DFT results

GW (G0W0@PBEsol) gives SiGe (Ama2) (+1.6% uniaxial strain along [100]) a calculated VBM–CBM gap of 0.68 eV. In the lab, Si0.5Ge0.5 (alloy, amorphous) shows an optical gap of 1.43 eV (film, hydrogenated a-Si,Ge:H, about 50 at.% Ge, magnetron sputtered, Tauc plot).

AM05 predicts that Zr₂TiPdSi₄ (Pm, no. 6) (+4.5% uniaxial strain along [001]) has a calculated VBM–CBM gap of 0.00 eV.

HSE06 predicts that an ultrathin sheet of TiVSe₂Te₂ has a calculated VBM–CBM gap of 0.00 eV.

PW91 predicts that bismuth monotelluride (BiTe) (Fm-3m, no. 225) (+0.5% biaxial strain in the (110) plane) has a calculated VBM–CBM gap of 0.00 eV.

PBE gives WTi₃C₄ (R-3m, no. 166) (+2% biaxial strain in the (0001) plane) a calculated VBM–CBM gap of 0.00 eV.

HSE06 gives double perovskite Ba₂NiMoO₆ (at 4 GPa) a calculated VBM–CBM gap of 3.21 eV.

optB86b-vdW predicts that ordered Ba₀.₅Ca₀.₅TiO₃ (R3m, no. 160) has a calculated VBM–CBM gap of 2.30 eV.

GW (G0W0@PBE) gives β-gallium(II) sulfide (P6₃/mmc, no. 194) (+3% biaxial strain in the (0001) plane, other dimensions held) a calculated VBM–CBM gap of 2.08 eV. As measured, unstrained GaS (layered hexagonal, P63/mmc) has a band gap of 2.52 eV (photoconductivity spectroscopy).

LDA predicts that lanthanum yttrium oxide (LaYO₃) (P3m1, no. 156) has a calculated VBM–CBM gap of 3.90 eV.

PBE predicts that NbMoN₂ (P3m1, no. 156) has a calculated VBM–CBM gap of 0.00 eV.

HSE06@PBE predicts that an ultrathin sheet of WRe₂S₆ has a calculated VBM–CBM gap of 0.97 eV.

LAK gives TiVCN (R3m, no. 160) a calculated VBM–CBM gap of 0.00 eV.

r²SCAN predicts that MnAgP (P-62m) (remark: not the ground state) has a calculated VBM–CBM gap of 0.00 eV.

PBEsol predicts that InGaAlP₃ (Cm, no. 8) has a calculated VBM–CBM gap of 1.42 eV.

PBEsol predicts that Sr2PtO2S2 (Imm2) (-1% uniaxial strain along [001]) has a calculated VBM–CBM gap of 0.00 eV.

HSE06 predicts that Cu2ScAlO4 (P2/m) has a calculated VBM–CBM gap of 3.43 eV.

LDA predicts that HfTi5N6 (P2/m) (-1.2% biaxial strain in the (001) plane) has a calculated VBM–CBM gap of 0.00 eV.

PBE0@PBE predicts that cubic lithium bismuthide (+2.4% biaxial strain in the (001) plane) has a calculated VBM–CBM gap of 1.30 eV. When unstrained Li3Bi (Fm-3m) is measured, the band gap is 0.7 eV (thermal gap).

vdW-DF-cx predicts that ordered Mg₀.₆Cd₀.₄O (I4/mmm, no. 139) has a calculated VBM–CBM gap of 0.86 eV.

PBEsol predicts that GaBP₂ (R3m, no. 160) (-1.5% biaxial strain in the (0001) plane) (remark: doubtful: the gap is so narrow that the bands may be crossed or inverted) has a calculated VBM–CBM gap of 0.05 eV.

LDA predicts that InAlPSb (P3m1) (on the lattice of InGaPSb) has a calculated VBM–CBM gap of 0.00 eV.

r2SCANh predicts that ordered Al₀.₅InGa₀.₅O₃ (R3, no. 146) has a calculated VBM–CBM gap of 3.33 eV.

optB88-vdW gives hafnium silicate (HfSiO₄) (I4₁/amd, no. 141) (+1.12% shear strain between [100] and [001]) a calculated VBM–CBM gap of 5.34 eV. Measurements on unstrained HfSiO4 (amorphous) find a band gap of 6.0 eV.

PBE gives AuBiZr₂O₆ (P4/mmm, no. 123) (at 1.5 GPa) a calculated VBM–CBM gap of 0.00 eV.

r²SCAN predicts that MgCd₂Zn₃O₆ (Cm, no. 8) (-3% uniaxial strain along [001]) has a calculated VBM–CBM gap of 0.96 eV.

PBEsol predicts that ordered MgI₀.₂₅Br₁.₇₅ (Cm, no. 8) has a calculated VBM–CBM gap of 2.88 eV.

r2SCAN+rVV10 predicts that InAlO₃ (P6₃/mmc, no. 194) has a calculated VBM–CBM gap of 2.96 eV.

HSE06 gives RbZn₄As₃ (P4/mmm, no. 123) a calculated VBM–CBM gap of 0.72 eV. Experimentally, it has a band gap of 0.58 eV (polycrystal, Arrhenius fit of intrinsic resistivity above 595 K).

HSE06@PBE gives CsNaBeF₄ (P6₃, no. 173) a calculated VBM–CBM gap of 8.53 eV.

HSE06@PBE gives MgZnSiO4 (Imma) a calculated VBM–CBM gap of 5.21 eV.

WC predicts that Zn2HfSnO6 (R3) (at 16 GPa) has a calculated VBM–CBM gap of 3.04 eV.

LDA gives ordered Sc₀.₇₅In₀.₂₅N (Cmmm, no. 65) a calculated VBM–CBM gap of 0.64 eV.